Simulation summary

BaSr3Te2Se2 [R-3m] was studied in r2SCAN meta-GGA, where its net magnetic moment equals 0.00 μB per atom. Within r2SCAN meta-GGA, Mg2Cu [I4/mcm] is found to have a volume of 17.8 Å³ per atom. Measurements on Mg2Cu (Fddd) find a volume of 18.22 Å³/atom (diffraction). CoNi3N [Pm-3m] was studied in r2SCAN meta-GGA, where its net magnetic moment equals 0.63 μB per atom. Na2SnS3 [C2/m] was studied in r2SCAN+rVV10, where its formation energy equals -1.06 eV per atom. Within HSE06 hybrid DFT, NH4Be2(BO3)F2 [R3] is found to have a calculated band gap of 8.07 eV. In experiments on NH4Be2(BO3)F2 (R32), the optical gap is 8.12 eV (UV absorption edge). Within HSE06 hybrid DFT, SrMgCl4 [I41/a] is found to have a calculated least direct gap of 6.70 eV. D019 WCo3 [P63/mmc] was studied in r2SCAN meta-GGA, where its largest atomic moment equals 1.13 μB, its magnetisation equals 0.00 T, its size of the spin polarisation at Fermi level equals 0.00 % and its lead of parallel spins over the best other order equals -23.7 meV per magnetic atom. Within r2SCAN meta-GGA, La4RhSn4 [C2/m] is found to have a density of 7.08 g/cm³, an energy above competing phases of 30 meV/atom, a cohesive energy of 4.70 eV/atom and a states at Fermi level of 0.72 per eV per atom. KYSe2 [R-3m] was studied in r2SCAN+rVV10, where its volume equals 28.6 Å³ per atom. Ti3Cu2ZnGa6 [P4/mmm] was studied in r2SCAN+rVV10, where its formation energy equals -0.43 eV per atom. Within DD-RSH-CAM with spin-orbit coupling, TaAsO4 [Pna2_1] is found to have a calculated band gap of 5.42 eV. The (104) face of ThOs2P2 [P4/nmm] was studied in r2SCAN meta-GGA, where its surface energy equals 1.70 J/m². Within r2SCAN meta-GGA, Na3LaAs2 [P-3m1] is found to have a net magnetic moment of 0.00 μB per atom. ZnTi2O2(AsO4)2 [P2_1/c] was studied in r2SCAN+rVV10, where its formation energy equals -2.21 eV per atom. The (01-18) face of Ti4CoBe3 [R-3m] was studied in r2SCAN meta-GGA, where its surface energy equals 2.23 J/m². Within r2SCAN meta-GGA, Pt2Ti9N8 [R-3m] is found to have an energy above competing phases of 44 meV/atom.